Computed values

Compound	Symmetry	System	experiment	Theory	Remark	Result
Fe-Ni-Al compound FeNi3Al4	#123	under biaxial strain of -1.2% in the (100) plane	-	DFT-r2SCAN	-	V/N 11.6 Å^3/atom
yttrium copper silicide (YCuSi)	#63	-	YCuSi (P63/mmc): volume 18.49 Å³/atom (diffraction)	DFT-HSE06	-	V/N 18.7 Å^3/atom
calcium lanthanum tantalum oxide (Ca2LaTaO6)	#12	-	-	MACE-MPA-0 (machine-learned potential)	-	V/N 14.6 Å^3/atom
V-Rh-Ni compound VRh2Ni	#123	-	-	r2SCAN+rVV10	-	DOS within ~0.2 eV of EF 0.933 states/eV per atom; average band velocity magnitude at EF 2.766 10⁵ m/s
Bi3S3O2	#139	under biaxial strain of +0.8% in the (001) plane	-	PET-OMat-S+D3(BJ) (machine-learned potential)	-	lowest zone-center optical phonon frequency (negative if imaginary) 12.06 cm^-1
Ti2CN	#58	-	-	HSEsol	-	DOS within ~0.2 eV of EF 0.250 states/eV per atom
AlPS4	#82	under biaxial strain of +0.5% in the (001) plane	unstrained AlPS4 (P222): volume 23.99 Å³/atom (diffraction)	DFT-PBEsol	-	V/N 22.0 Å^3/atom
zeta′-Au5Sn	-	+1.5% uniaxial deformation along [0001]	-	DFT (LDA)	without LO-TO splitting	highest-frequency Γ mode without LO–TO splitting 155 cm^-1
Ta2GaC MAX phase	#194	-	-	DFT-HSE06	-	V/N 14.1 Å^3/atom
LiSc2NbO6	R3	-	-	PBEsol0+SOC	without LO-TO splitting	highest-frequency Γ mode without LO–TO splitting 761 cm^-1
Ca-Li-Y-In compound CaLiYIn	#216	-	-	SevenNet-l3i5 (machine-learned potential)	without LO-TO splitting	highest-frequency Γ mode without LO–TO splitting 190 cm^-1
KCsLiVTe4	#82	-	-	SCAN+rVV10	-	me* 1.38 m0
RbCsMgBr4	I4mm	-	-	BLYP	-	me* 0.37 m0
Mg-Ni-Pd-Al compound Mg2Ni3PdAl2	#107	-	-	DFT-PBEsol	-	DOS within ~0.4 eV of EF 0.464 states/eV per atom; GH 48.15 GPa; Hill-averaged Young's modulus 127.7 GPa; maximum phonon frequency at Γ (simulation cell) 354.6 cm^-1; ΔH_mix relative to MgNi2Al (P4/mmm) and MgPd2Al (P4/mmm) 10.95 meV atom⁻¹; Poisson's ratio (Hill) 0.326
vanadium silicide (V2Si)	#140	-	-	DFT-r2SCAN	-	DOS within ~0.2 eV of EF 1.017 states/eV per atom
Al2AsSbO8	#65	-	-	DFT-r2SCAN	-	lowest zone-center optical phonon frequency (negative if imaginary) 171.3 cm^-1
hafnon (HfSiO4)	-	under biaxial strain of +1% in the (001) plane	-	DFT-r2SCAN	-	out-of-plane strain ε⊥ for the (001) orientation -0.598 %
B2 RuAl	-	-	-	DFT-r2SCAN	without LO-TO splitting	highest-frequency Γ mode without LO–TO splitting 323 cm^-1
Sn3GeSi	#160	-	-	MACE-MPA-0 (machine-learned potential)	-	incompressibility 46 GPa
rubidium potassium silver antimonide (Rb3K2AgSb2)	#166	-	-	r2SCAN+SOC	-	formation energy -0.53 eV/atom
Mg-La compound MgLa2	#123	-	-	DFT-r2SCAN	-	a-axis lattice constant 3.913 angstrom; cell length c 13.16 angstrom; ρ_calc 4.980 g cm⁻³; average distance from each atom to its closest neighbor 3.479 angstrom
γ-Ni2SiO4	-	under biaxial strain of +0.8% in the (110) plane	unstrained Ni2SiO4 (spinel, Fd-3m): highest zone-centre phonon 849 cm⁻¹ (Raman)	Hartree-Fock	without LO-TO splitting	highest-frequency Γ mode without LO–TO splitting 898 cm^-1
lead tin sulfide (PbSnS2)	#129	-	-	PET-OMAD-S (machine-learned potential)	-	formation energy -0.50 eV/atom
SnSi3O8	#47	-	-	DFT-r2SCAN	-	V/N 8.9 Å^3/atom